Computed values

Calculations on PaRu2In in Fm-3m, cubic (+1.6% (001) biaxial strain) with DFT (r2SCAN) yield a lowest Γ-point phonon frequency excluding acoustic modes (imaginary reported as negative) of 99.96 cm^-1. With DFT (r2SCAN), we obtain for YAu2Al in Fm-3m, cubic a density of states N(E) averaged over approximately E_F ± 0.2 eV of 0.401 states/eV per atom, a C11 of 134.5 GPa, a C12 of 98.53 GPa and a C44 of -16.75 GPa. With r2SCAN+D3(BJ)-ATM, we obtain for A15 V3Ge in Pm-3n, cubic ([110], [001] shear strain component = +5.4%) a density of states N(E) averaged over approximately E_F ± 0.2 eV of 1.283 states/eV per atom, a strain energy of 5.990 meV atom⁻¹ and a shear stress σ_s of 3.224 GPa. Calculations on TlPbCl3 in Pnma with DFT (r2SCAN) (remark: doubtful) yield a conduction-band effective mass of 0.51 m₀. With PET-MAD-S 1.6 (machine-learned potential), we obtain for CaSiBr6 in R-3, rhombohedral a lowest Γ-point phonon frequency excluding acoustic modes (imaginary reported as negative) of 66.73 cm^-1. Calculations on δ-molybdenum mononitride in P63mc, hexagonal (pressurized to 20 GPa) with DFT (r2SCAN) yield an a of 5.631 Å, a c of 5.583 Å, a crystallographic density D_x of 9.528 g cm⁻³, an avg. NN distance r_NN of 2.118 Å, a shortest Mo–neighbor distance in the first coordination shell of 2.105 Å and a longest Mo–X distance (X = first-shell neighbor) of 2.181 Å. As measured, MoN (hexagonal) at ambient pressure has a density of 9.2 g/cm³ (298 K). As measured, MoN (hexagonal, N superlattice, P63mc) at ambient pressure has a = 5.725, c = 5.608 Å. Calculations on Cr4AgZnTe8 in F-43m with PET-OMat-S (machine-learned potential) yield a ΔH_f of -0.26 eV per atom. Calculations on Zr5C4 in R-3m, rhombohedral with MACE-MPA-0 (machine-learned potential) yield a C44 of 82.90 GPa, a VRH Poisson's ratio of 0.258, a speed of sound (longitudinal, polycrystalline) of 7.338 km s⁻¹, a polycrystalline transverse sound velocity of 4.193 km s⁻¹ and a θ_D from elastic constants of 567.6 K. With DFT (r2SCAN), we obtain for Mg2RuCu in P4/mmm (+3% biaxial strain in the (110) plane) an a of 4.182 Å, a c of 3.525 Å, a crystallographic density D_x of 5.751 g cm⁻³, an avg. NN distance r_NN of 2.735 Å, a shortest Ru–neighbor distance in the first coordination shell of 2.735 Å and a longest Ru–X distance (X = first-shell neighbor) of 3.033 Å. Calculations on Sc3WHf3N8 in R-3m with MACE-MPA-0 (machine-learned potential) yield a ΔH_f of -1.64 eV per atom. With DFT-PBEsol, we obtain for CsCuAs in C2/m (-0.5% biaxial strain in the (100) plane) a mean atomic volume of 29.8 Å³/atom. With r2SCAN+D3(BJ)-ATM, we obtain for lithium hexafluorostannate (Li2SnF6) in P321, trigonal (+1% (10-10) biaxial strain) a conduction-band effective mass of 0.77 m₀. Calculations on Cs2RbFeF6 in I4/m with PET-OMat-S (machine-learned potential) yield a bulk modulus B_0 of 31 GPa. With BEEF-vdW, we obtain for Ti2Cl3Br3 in Amm2, orthorhombic a computed E_g of 0.22 eV. With DFT-PBEsol, we obtain for BaCdAsF in P4/nmm, tetragonal (uniaxial strain ∥ [001]: +1.5%) a conduction-band effective mass of 0.25 m₀. Calculations on VNi2 in I4/mmm, tetragonal with r2SCAN+rVV10 yield a mean atomic volume of 11.2 Å³/atom. As measured, VNi2 (Immm) has a volume of 11.57 Å³/atom (diffraction).